{"formula": "trigonal BaCu2ThSe4", "sg": "P-3m1", "xc": "r2SCAN+rVV10", "volume per atom [Å3/atom]": 26.0}
{"formula": "monoclinic LiAgFe2Te4", "sg": "Pm", "xc": "r²SCAN", "volume per atom [Å3/atom]": 29.4}
{"formula": "monoclinic Mg2Al2Se5", "sg": "C2", "xc": "r2SCAN+rVV10", "volume per atom [Å3/atom]": 25.2}
{"formula": "CaMoF6", "sg": "Fm-3m", "xc": "r²SCAN", "volume per atom [Å3/atom]": 18.6}
{"formula": "La2Co2GaSi", "sg": "P4mm", "xc": "r²SCAN", "volume per atom [Å3/atom]": 20.8}
{"formula": "Ba2GaTaO6", "sg": "R-3m", "xc": "r²SCAN", "volume per atom [Å3/atom]": 13.2}
{"formula": "LiPaN2", "sg": "I41/amd", "xc": "r²SCAN", "volume per atom [Å3/atom]": 13.9}
{"formula": "Ca4P2O", "sg": "I4/mmm", "xc": "vdW-DF-cx", "volume per atom [Å3/atom]": 21.2}
{"formula": "tetragonal NaCr2H5", "sg": "I4mm", "xc": "r²SCAN", "volume per atom [Å3/atom]": 10.6}
{"formula": "monoclinic CsCrCl3 (cesium trichlorochromate(II))", "sg": "P21/c", "xc": "r2SCAN+rVV10", "volume per atom [Å3/atom]": 28.2, "measured": "CsCrCl3 (P63mc): volume 28.38 Å³/atom (diffraction)"}
{"formula": "monoclinic ZrTe3 (zirconium tritelluride)", "sg": "P21/m", "xc": "r2SCAN+rVV10", "volume per atom [Å3/atom]": 29.5, "measured": "volume 28.95 Å³/atom (293 K, diffraction)"}
{"formula": "orthorhombic RbBaAuO2", "sg": "Cmmm", "xc": "r²SCAN", "volume per atom [Å3/atom]": 21.6}
{"formula": "Os3Al", "sg": "Fm-3m", "xc": "r²SCAN", "volume per atom [Å3/atom]": 14.2}
{"formula": "Li2NiSi", "sg": "F-43m", "xc": "GGA-PBE", "volume per atom [Å3/atom]": 11.6}
{"formula": "tetragonal LaIrSi", "sg": "P4/nmm", "case": "without spin polarization", "xc": "GGA-PBE", "volume per atom [Å3/atom]": 21.9, "measured": "LaIrSi (P213): volume 21.47 Å³/atom (diffraction)"}
{"formula": "ReMn7N2", "sg": "P4/mmm", "xc": "r²SCAN", "volume per atom [Å3/atom]": 12.1}
{"formula": "kutnahorite (CaMn(CO3)2)", "xc": "r²SCAN", "volume per atom [Å3/atom]": 11.2}
{"formula": "rhombohedral Co11VO16", "sg": "R-3m", "xc": "r2SCAN+U", "volume per atom [Å3/atom]": 9.6}
{"formula": "cubic Rb2CoPtF6", "sg": "Fm-3m", "xc": "r2SCAN+U", "volume per atom [Å3/atom]": 15.3}
{"formula": "orthorhombic CsCuO", "sg": "Cmcm", "xc": "GGA-PBE", "volume per atom [Å3/atom]": 27.4, "measured": "volume 25.60 Å³/atom (diffraction)"}
{"formula": "cubic Sr2SnSiO6", "sg": "Fm-3m", "xc": "r2SCANh", "volume per atom [Å3/atom]": 11.3}
{"formula": "La2CdO2Se2", "sg": "P42/nmc", "xc": "r2SCAN+rVV10", "volume per atom [Å3/atom]": 21.9}
{"formula": "tetragonal Mn2Be2Al", "sg": "I4/mmm", "xc": "r²SCAN", "volume per atom [Å3/atom]": 12.4}
{"formula": "EuOs2As2", "sg": "I4/mmm", "xc": "r²SCAN", "volume per atom [Å3/atom]": 19.2}
{"formula": "rhombohedral RbCrSe2", "sg": "R3m", "xc": "r²SCAN", "volume per atom [Å3/atom]": 24.9}
{"formula": "Ta5Ge3B", "sg": "P63/mcm", "xc": "r²SCAN", "volume per atom [Å3/atom]": 15.1}
{"formula": "AgFe2O4", "sg": "P-1", "xc": "r²SCAN", "volume per atom [Å3/atom]": 12.8}
{"formula": "rhombohedral B4C (tetraboron carbide)", "sg": "R-3m", "xc": "r2SCAN+rVV10", "volume per atom [Å3/atom]": 16.4}
{"formula": "tetragonal ZrSiSb", "sg": "I4/mmm", "xc": "r²SCAN", "volume per atom [Å3/atom]": 20.4}
{"formula": "rhombohedral BaThAt6", "sg": "R3", "xc": "r²SCAN", "volume per atom [Å3/atom]": 56.6}
{"formula": "tetragonal Ti2MoSi2", "sg": "P4/mbm", "xc": "r²SCAN", "volume per atom [Å3/atom]": 14.7}
{"formula": "triclinic Na3Mn2AuO6", "sg": "P-1", "xc": "r2SCAN+U+rVV10", "volume per atom [Å3/atom]": 11.4}